Computed values

[DFT (r2SCAN)] tetragonal Nb5Fe (P4/mmm): average volume per atom = 16.9 A^3/atom
[DFT (PBEsol)] trigonal Cd2SnS3 (P-3m1): lattice constant a = 3.915 Å, c lattice constant = 9.514 Å, mass density = 5.781 g/cc, nearest-neighbor distance averaged over all atoms = 2.742 Å
[r2SCAN+D3(BJ)] 1T-Nb2CS2 (P-3m1), 0.5 GPa: average volume per atom = 15.8 A^3/atom [experiment: Nb2CS2 (P-3m1) at ambient pressure: volume 15.82 Å³/atom (diffraction)]
[DFT (r2SCAN)] cubic ScPtAgAl (F-43m): formation energy per atom = -0.80 eV atom⁻¹
[hybrid DFT (HSE06)] Cu7Sn (Fm-3m) (remark: doubtful: it includes the strain energy of another functional's geometry): formation energy per atom = 0.00 eV atom⁻¹
[DFT (PBEsol)] tetragonal MgNi2Al (P4/mmm): formation energy per atom = -0.42 eV atom⁻¹
[MACE-MPA-0 (machine-learned potential)] rhombohedral Ba2AuN (R-3m): formation energy per atom = -0.53 eV atom⁻¹
[rev-vdW-DF2] trigonal RhTeBr (P3m1): formation energy per atom = -0.53 eV atom⁻¹
[optB88-vdW] monoclinic zinc metagermanate (P2_1/m): calculated VBM–CBM gap = 1.90 eV
[HSEsol] Zn3STe2 (C222), -1.5% biaxial strain in the (001) plane: calculated VBM–CBM gap = 1.09 eV
[DFT (PBEsol)] hexagonal Y3NiAl3Ge2 (P-62m): average volume per atom = 18.8 A^3/atom [experiment: volume 19.31 Å³/atom (diffraction)]
[DFT (r2SCAN)] Ag3TeF8 (C222): mean density of states in a window of roughly ±0.4 eV centred on EF = 0.463 states/eV per atom
[PET-OMat-S (machine-learned potential)] tetragonal TaTiPt2 (P4/mmm): formation energy per atom = -0.66 eV atom⁻¹
[DFT (PBEsol)] tetragonal FeCo5Ga2 (I4/mmm), +2% axial strain along [100] at fixed cross-section (remark: doubtful): strain energy = 4.284 meV atom⁻¹
[PBEsol+DMFT] 2H-cuprous chromite, -1.5% equibiaxial strain in (0001): maximum dynamically screened moment of a d shell in the paramagnetic state = 2.899 μB, max. instantaneous d moment = 3.046 μB
[MVS] Pd3Cu3Au2 (Cmmm), +1% biaxial strain in the (001) plane: calculated VBM–CBM gap = 0.00 eV
[vdW-DF-C09] tetragonal Cs3FeSe4 (I4/mmm) (remark: not the ground state): magnetic moment per atom = 0.47 Bohr magnetons per atom
[DFT (r2SCAN)] orthorhombic Fe4CoNi2 (Fmm2): magnetic moment per atom = 2.00 Bohr magnetons per atom
[hybrid DFT (HSE06)] cubic strontium nitride hydride (Fd-3m): calculated VBM–CBM gap = 2.54 eV
[HSE06+D3(BJ)] monoclinic C2H9N4Te4P (Cc): average electron effective mass = 1.05 m_0
[GFN1-xTB (tight binding)] orthorhombic In3P2As (Immm): lowest zone-centre optic mode frequency (negative when imaginary) = 65.02 cm^-1
[HISS] rhombohedral cadmium metastannate (R3c), ordered R3 structure with 100% unlike-atom pairs: calculated VBM–CBM gap = 3.53 eV [experiment: CdSnO3 (perovskite): band gap 3.0 eV]
[DFT (PBEsol)] Ba2CaNbS6 (C2/m), at 1 GPa: average volume per atom = 24.3 A^3/atom
[PET-OMat-S (machine-learned potential)] CoCu (P-3m1): average volume per atom = 11.3 A^3/atom
[HSE12] cubic LaAgZn2 (Fm-3m): elastic stiffness c44 = 16.50 GPa, Poisson's ratio (Voigt–Reuss–Hill average) = 0.371, aggregate compressional wave velocity VP = 3.415 km/s, aggregate shear-wave velocity VS = 1.546 km/s, Debye temperature (elastic) = 187.6 K
[DFT (r2SCAN)] cubic Co7Ag (Fm-3m), using the Rh7Ag cell parameters: magnetic moment per atom = 1.75 Bohr magnetons per atom
[hybrid DFT (HSE06)] monoclinic ordered In0.4Al0.6P0.8Sb0.2 (Cm): calculated direct gap Eg,dir = 2.043 eV
[DFT (PBEsol)] monoclinic LaRuSnSi (P2_1/m): formation energy per atom = -0.82 eV atom⁻¹
[DFT (r2SCAN)] monoclinic ordered Ba0.5Ca0.5Cu2O3 (P2_1/m): GH = 24.59 GPa, E_Hill = 64.59 GPa, Poisson's ratio (Voigt–Reuss–Hill average) = 0.313, aggregate compressional wave velocity VP = 4.173 km/s, aggregate shear-wave velocity VS = 2.177 km/s
[DFT (PBEsol)] cubic tellurium (Pm-3m): lattice constant a = 3.151 Å, mass density = 6.774 g/cc, nearest-neighbor distance averaged over all atoms = 3.151 Å [experiment: Te (hexagonal-rhombohedral, metallic, P3121): density 6.24 g/cm³]
[SevenNet-l3i5 (machine-learned potential)] tetragonal Pd8CoCuIn6 (I4/mmm): formation energy per atom = -0.39 eV atom⁻¹
[r2SCAN-L] monoclinic ScNb2O6 (P2_1/c): mean density of states in a window of roughly ±0.4 eV centred on EF = 0.412 states/eV per atom